First-principles data

Q: What does DFT (PBE) give for the (1 1 0) facet of Ti (titanium) (space group Fm-3m) (8.6 Å thin film)?
A: The electron work function is 3.05 eV.
In experiments on Ti (P63/mmc), the work function is 4.3 eV.

Q: What does DFT (PBE) give for ordered Al<sub>0.75</sub>Ga<sub>0.25</sub>P (space group P-43m)?
A: The ω<sub>max</sub>(Γ) of the simulation cell is 425.1 1/cm and the ΔE<sub>mix</sub> vs. F-43m GaP and F-43m AlP is 2.253 meV per atom.

Q: What does DFT (PBEsol) give for BeZn<sub>2</sub>S<sub>2</sub>Se (0 1 0) (space group Imm2) (22.2 Å thin film)?
A: The ionisation energy is 5.84 eV.

Task: estimate the DFT (PBEsol) result for the (100) surface of Li2GeO3 (space group Cmc21) (4.8 Å film).
Answer: γ<sub>surf</sub> 0.61 J m-2

Q: What does HSE06@PBE give for SnSSe (space group P21/m)?
A: The calculated E<sub>g</sub> (direct) is 1.675 eV.

Task: estimate the DFT (PBE) result for the (010) surface of HfPtSi (space group Pnma) (5.9 Å film).
Answer: γ<sub>surf</sub> 2.23 J m-2

Task: estimate the HSE06@PBE result for Zn<sub>3</sub>SeTe<sub>2</sub> (space group P3m1).
Answer: calculated maximum bandgap in the neighbourhood of the Fermi energy 1.427 eV and calculated energy gap between occupied and unoccupied states 1.427 eV

Q: What does PBEsol+D3 give for a (010) slab of MgIn<sub>2</sub> (~9 Å slab cut parallel to {001} of the tetragonal parent structure, with Cd occupying the outermost In sites)?
A: The electron work function is 3.81 eV.

Task: estimate the DFT (PBE) result for BaSrF4 (space group Pmn21).
Answer: lattice constant a 4.018 Å, cell length b 6.631 Å and lattice parameter c 7.761 Å

Task: estimate the DFT (PBEsol) result for Ni-site Au (Au<sub>Ni</sub>) (next to 8 Ni and 4 Pt) in FePtNi<sub>6</sub> (space group P4/mmm) (4.17% Au doping).
Answer: DOS within ~0.4 eV of E<sub>F</sub> 1.187 states/eV per atom, spin polarization ratio near the Fermi energy -46.54 %, total magnetic moment per cell 26.2 μB and maximum local spin moment 2.811 μB

Q: What does HSE06@PBE give for a two-dimensional structure of γ-indium(II) selenide (space group R3m) (number of layers: 1)?
A: The E<sub>vac</sub> − E<sub>CBM</sub> is 4.13 eV.
Experiment gives InSe (layered, R3m) an electron affinity of 4.45 eV (few layers).

Task: estimate the DFT-LDA result for ordered Zr<sub>0.5</sub>Hf<sub>0.5</sub>O<sub>2</sub> (space group Cmmm).
Answer: volume 12.3 Å³ per atom

Task: estimate the DFT (PBE) result for ordered Zr<sub>0.2</sub>Ti<sub>0.8</sub>N (space group Immm).
Answer: calculated energy band gap 0.00 eV

Task: estimate the DFT (PBE) result for the (0001) facet of K<sub>3</sub>P (tripotassium phosphide) (space group P6<sub>3</sub>/mmc) (10.1 Å thin film).
Answer: nearest-neighbor distance averaged over all atoms 3.364 Å, distance between the top and bottom atomic planes of the slab 8.545 Å and minimum distance between any two atoms 3.312 Å

Q: What does PET-OMat-S (machine-learned potential) give for Sc<sub>4</sub>AlInN<sub>6</sub> (space group Pm)?
A: The volume is 11.3 Å³ per atom.

Task: estimate the PBEsol+U result for the (100) surface of CsCrCl3 (space group C2/m) (18.6 Å film) (remark: not the ground state).
Answer: maximum local spin moment 3.755 μB